DFT results

crystal; space group; system; theory; remark; result; observed
fluorite-type lutetium dihydride; Fm3̄m; -; PBEsol; -; volume 10.1 Å³ per atom; volume 10.62 Å³/atom (diffraction)
(010) Ge₂N₂O surface; Cmc2₁; 5.8 Å film; LDA; -; electron affinity 5.04 eV; -
Hf2Zr2S4Te3Se; -; sheet; AM05; doubtful: it includes the strain energy of another functional's geometry; E_mix (reference: HfZrS₂Se₂ and HfZrS₂Te₂ sheets of the same type) 2.775 meV per atom; -
PbSn₃Se₄; Pm3̄m; -; PBEsol; -; K_0 57 GPa; -
FeAsS; P21/c; -; r2SCAN; -; calculated band gap 0.93 eV; band gap 0.78 eV
GaLiCs₂HF₅; Cm; -; LDA; -; conduction-band effective mass 1.19 m₀; -
Nb₄Ta₂CN₂; C2; -; PBE; -; E_form -0.85 eV/atom; -
BaB2S4; Cc; neutral B interstitial, 28-atom cell, from the pure elements; PBE; doubtful: it includes the strain energy of another functional's geometry; defect formation energy 2.72 eV; -
Pb₃S₂Se; P3̄m1; -; PET-MAD-S 1.6 (machine-learned potential); -; volume 27.7 Å³ per atom; -
NbAl₄HfC₆; C2/m; -; PBE; -; E_form 0.11 eV/atom; -
wurtzite InAs; P63mc; -; HSE06+D3(BJ); -; calculated band gap 0.45 eV; InAs (wurtzite, P63mc): band gap 0.48 eV (nanostructure, 10 K, polarized photocurrent spectroscopy)
(100) VMnO₄ surface; Pmn2₁; 8.6 Å film; WC; doubtful: it includes the strain energy of another functional's geometry; surface energy γ 1.01 J/m2; -
CdMgSe₂; R3̄m; -; HSE06@PBE; -; calculated band gap 1.41 eV; -
Sb4S5Se; Cm; sheet, 1 layer; PBE+D3(BJ); -; "average distance from each atom to its closest neighbor 2.690 angstrom; height difference Δz between the highest and lowest atoms 6.662 angstrom; lattice parameter a 3.892 angstrom; unit cell dimension b 6.747 angstrom"; -
(001) titanium mononitride surface; -; 4.2 Å film; vdW-DF; -; work function 2.42 eV; TiN (Fm-3m): work function 3.74 eV
Ge3Si; P3m1; (11-20) surface, 5.9 Å film, hydrogen-capped; HSE06; -; electron affinity 2.75 eV; -
Co₂Fe; -; (001)-oriented film, about 8 Å thick ({0001} on the underlying hexagonal axes); WC; -; "electronic density of states near the Fermi level (within about 0.2 eV) 1.048 states/eV per atom; spin polarization near the Fermi level -54.89 %; max. atomic spin moment m_s 2.692 μ_B"; -
Al₄SiO₈; C2/m; neutral interstitial O, 26-atom cell; PBEsol; -; "calculated maximum gap around the Fermi energy 3.911 eV; calculated energy gap between occupied and unoccupied states 3.911 eV"; undoped Al4SiO8 (mullite, Pbam): band gap 7.7 eV (single crystal, electron energy loss)
(112̄0) CdSnPBi surface; R3m; 8.9 Å film; PBE; -; calculated min. direct gap 0.547 eV; -
AlGaScN₃; P3m1; neutral Ga monovacancy, 24-atom cell, from the pure elements; r²SCAN+rVV10; doubtful: it includes the strain energy of another functional's geometry; defect formation energy 6.29 eV; -
Mg₂Sb₂Se₅S; -; free-standing 2D crystal; PBE+D3; doubtful; electron affinity 4.95 eV; -
CuAu-ordered Ga₂PAs; -; -; PBE; -; K_0 69 GPa; -
Zr2CSn MAX phase; P63/mmc; B substituting for C, 1 in 8; PET-MAD-S 1.6 (machine-learned potential); -; substitution energy E_sub 0.93 eV; -
K₃CsBr₄; Im3̄m; S at the Br position, 1 in 16; PBE; -; "total spin moment per cell 1 μ_B; max. atomic spin moment m_s 0.431 μ_B"; -